Calculated properties

According to GGA-PBEsol, Mg2Zn2SO3 [Cm] (remark: doubtful) has a static dielectric constant of 9.
At the PET-OMat-S (machine-learned potential) level, iron(II) carbodiimide [P-6m2] shows a volume of 11 Å³/atom. Measurements on FeCN2 (P63/mmc) find a volume of 10.87 Å³/atom (293 K, diffraction).
According to rVV10, ordered HfS1.5Se0.5 [Pm] has a computed band gap of 0.8 eV.
At the PBEsol+DMFT level, MnCo5P [P4/mmm] shows a largest lasting moment of a d shell in the paramagnet of 1.349 μB, a largest instantaneous moment of a d shell of 2.424 μB and a mass enhancement of the quasiparticles of 1.982.
At the DFT-LDA level, Lu2HfC2 [Immm] shows a density of states within about 0.4 eV of the Fermi level of 0.445 states/eV per atom.
According to GGA-PBEsol, ordered ScGa0.5Al0.5 [Fm-3m] has a density of states within about 0.2 eV of the Fermi level of 0.437 states/eV per atom, a shear modulus (Hill average) of 37.62 GPa, a Young's modulus (Hill average) of 97.87 GPa, an elastic constant C11 of 94.93 GPa, an elastic constant C12 of 75.35 GPa and an elastic constant C44 of 84.15 GPa.
According to HSE06 hybrid DFT, ordered AgMg0.5Zn0.5As [P-4m2] has a computed band gap of 0.0 eV.
According to MACE-MPA-0 (machine-learned potential), MoAl4 [I4/m] has a formation energy of -0.3 eV/atom.